MS0 run on Rb2Se2Te(110) surface (No. 36), 19.0 Å film finished: conduction band minimum below the vacuum level = 2.73 eV
r2SCAN run on intermetallic TaCo2In (No. 225) finished: a-axis length = 6.128 Å
OFR2 run on Sc3Pt2Au (P4/mmm), Pd substituting for Pt, 1 in 8 (remark: doubtful: it includes the strain energy of another functional's geometry) finished: ΔE_sub = 0.65 eV
PBEsol run on intermetallic Ru5Ni(10-10) surface (No. 155), 5.3 Å film finished: surface energy γ = 3.55 J m⁻²
HSE06 run on intermetallic La2Y2Zn3Ga (No. 160) finished: calculated electronic band gap = 0.00 eV
r2SCAN run on La2NBi (P4/nmm), (100) surface, 9.5 Å film finished: calculated electronic band gap = 0.74 eV
HSE06 run on La3Au3Sb4 (lanthanum gold antimonide) (No. 220) finished: calculated widest band gap in the vicinity of the Fermi level = 0.917 eV, calculated energy gap between occupied and unoccupied states = 0.917 eV [experiment: band gap = 0.15 eV (polycrystal, optical reflectivity)]
OFR2 run on Ta2Nb2CrN5 (I4mm) (remark: not the ground state) finished: electronic DOS in a window of about ±0.2 eV centered on the Fermi energy = 0.409 states/eV per atom, spin polarization near the Fermi level = 6.36 %, maximum local spin moment = 2.806 μ_B
HSE06 run on intermetallic Au3Ag8(100) surface (No. 12), 4.4 Å film finished: calculated electronic band gap = 0.00 eV
r2SCAN+SOC run on Y4AgZn (P4/mmm), neutral Y-on-Zn antisite, 24-atom cell finished: electronic DOS in a window of about ±0.4 eV centered on the Fermi energy = 1.172 states/eV per atom
r2SCAN run on ordered Hf1.5Zr0.5Rh(110) surface (No. 123), 6.9 Å film finished: electronic DOS in a window of about ±0.2 eV centered on the Fermi energy = 0.795 states/eV per atom
HSE06 run on BiGaO3 (Pmc21), (010) surface, 17.6 Å film finished: conduction band minimum below the vacuum level = 3.47 eV